Mo₃ReS₄Te₄ (Pm, no. 6) (+2.4% biaxial strain in the (001) plane) was studied in r2SCAN+D3(BJ), where its V/N equals 21.9 A^3/atom.

AlB₅P₆ (Amm2, no. 38) (at 4 GPa) was studied in PBE+D3(BJ), where its density of states within about 0.4 eV of the Fermi energy equals 0.100 states/eV per atom.

Experimentally, Au2O3 (Fdd2) has a = 10.52, b = 12.827, c = 3.838 Å (diffraction, on the paper's own axes). Au₂O₃ (Fdd2, no. 43) was studied in DFT (PBE) (remark: doubtful), where its lattice parameter a equals 10.59 angstrom, its b-axis length equals 12.97 angstrom and its average distance from each atom to its closest neighbor equals 1.997 angstrom.

A sheet of ZrSe2 (on the lattice of TiSe2) was studied in DFT (PBEsol), where its average distance from each atom to its closest neighbor equals 2.634 angstrom, its vertical distance between the top and bottom atoms equals 3.429 angstrom and its mean bond length between the Zr site and its 6 nearest neighbours equals 2.634 angstrom.

CoPd₃Si₈ (Cmmm, no. 65) was studied in DFT (PBEsol), where its density of states within about 0.4 eV of the Fermi energy equals 0.269 states/eV per atom.

TiCoGe (P-62m) (-1.5% biaxial strain in the (0001) plane) was studied in MACE-MPA-0 (machine-learned potential), where its V/N equals 13.6 A^3/atom.

SnGe₂Si₃N₈ (Pm, no. 6) (-2% uniaxial strain along [010]) was studied in PET-OMat-S (machine-learned potential), where its V/N equals 12.0 A^3/atom.

TiSi₂GeO₈ (P-1, no. 2) (at 12 GPa) was studied in r2SCANh, where its calculated bandgap equals 3.19 eV.